In the lab, unstrained IrMn (P4/mmm) shows a volume of 13.53 Å³/atom (diffraction). Within HSE, L10 IrMn (space group P4/mmm) (ε_[001] = +1.5%, uniaxial) is found to have a volume of 14.5 Å³ per atom.
Mo4GaC2As (space group P-6m2) was studied in SOGGA, where its volume equals 13.0 Å³ per atom.
BaHfN2 (space group P4/nmm) was studied in PET-OMAD-S (machine-learned potential), where its volume equals 17.6 Å³ per atom.
Within GGA-PBEsol, RhLiCu4 (space group F-43m) is found to have a volume of 12.3 Å³ per atom.
Within PET-OMat-S (machine-learned potential), ZrZnSb2 (space group Amm2) is found to have a volume of 22.7 Å³ per atom.
Within rVV10, PtSBr2 (space group P21/m) is found to have a volume of 25.3 Å³ per atom.
DyY2Si6 (space group R-3m) was studied in PET-OMat-S (machine-learned potential), where its volume equals 19.1 Å³ per atom.
Hg2SeTe (space group R3m) ((11-20)-plane biaxial strain: +4.5%) was studied in HSE, where its volume equals 34.1 Å³ per atom.
YGa3N4 (space group Pmm2) was studied in HSE, where its volume equals 12.8 Å³ per atom.
Experimentally, unstrained V3Pt (Pm-3n) has a volume of 13.89 Å³/atom (diffraction). Within r²SCAN, A15 V3Pt (space group Pm-3n) ((001)-plane biaxial strain: +2.4%) is found to have a volume of 14.1 Å³ per atom.
Within GGA-PBEsol, GaAlBP3 (space group P3m1) (pressure: 8 GPa) is found to have a volume of 16.1 Å³ per atom.
HfNiCuIn (space group F-43m) ((001)-plane biaxial strain: -2%) was studied in HSE, where its volume equals 15.4 Å³ per atom.
Ti2Pt2GeSi (space group P-4m2) (-1.2% biaxial strain in the (001) plane) was studied in SevenNet-l3i5 (machine-learned potential), where its volume equals 17.4 Å³ per atom.
Within LAK, titanium monoarsenide (space group P63/mmc) is found to have a volume of 17.7 Å³ per atom.
Co2NiAl3 (space group P4/mmm) was studied in GGA-PBEsol, where its volume equals 11.4 Å³ per atom.
Ba2Y2O5 (space group Ima2) was studied in r²SCAN, where its volume equals 18.6 Å³ per atom.
Zn3Mg2STe4 (space group R3m) was studied in HSE, where its volume equals 28.8 Å³ per atom.
SbP3O4F4 (space group P1) was studied in rVV10, where its volume equals 16.1 Å³ per atom.
Within r²SCAN, SrZnC2N4 (space group Cmcm) is found to have a volume of 14.3 Å³ per atom.
Within HISS+SOC, Pb4S3Se (space group Pmmm) is found to have a volume of 26.8 Å³ per atom.
CaCd3O4 (space group Pm-3m) was studied in r²SCAN, where its volume equals 13.2 Å³ per atom.
Ti2Mo2Se5Te3 (space group P3m1) was studied in vdW-DF-cx, where its volume equals 23.1 Å³ per atom.
Within r2SCAN+rVV10+SOC, TiSnPtSe6 (space group P312) (at 1.5 GPa) is found to have a volume of 23.1 Å³ per atom.
In experiments on unstrained VRh (P4/mmm), the volume is 13.58 Å³/atom (diffraction). Within r²SCAN, VRh (space group Cmmm) (ε_[001] = -0.8%, uniaxial) is found to have a volume of 13.3 Å³ per atom.
As measured, MgIn2S4 (Fd-3m) has a volume of 21.80 Å³/atom (diffraction). Within PET-OMat-S (machine-learned potential), magnesium thioindate (space group P-42m) is found to have a volume of 26.0 Å³ per atom.
In experiments on LiNbO3 (R3c), the volume is 10.62 Å³/atom (300 K, diffraction). Within GGA-PBEsol, ferroelectric lithium metaniobate (space group R3c) is found to have a volume of 10.5 Å³ per atom.
Within r²SCAN, TaAlF6 (space group Fm-3m) is found to have a volume of 23.9 Å³ per atom.
Within GGA-PBEsol, RbNaMg2Sb2 (space group P4mm) is found to have a volume of 31.1 Å³ per atom.
Pt3Mg2Cu (space group P-3m1) was studied in OFR2, where its volume equals 14.9 Å³ per atom.
Mg3Zn2O5 (space group I4/mmm) (at 12 GPa) was studied in r²SCAN, where its volume equals 8.9 Å³ per atom.
Within PET-OMat-S (machine-learned potential), Zr2PdSi2 (space group P4/mbm) is found to have a volume of 17.1 Å³ per atom.
MgAgCuIn (space group F-43m) was studied in r²SCAN, where its volume equals 17.3 Å³ per atom.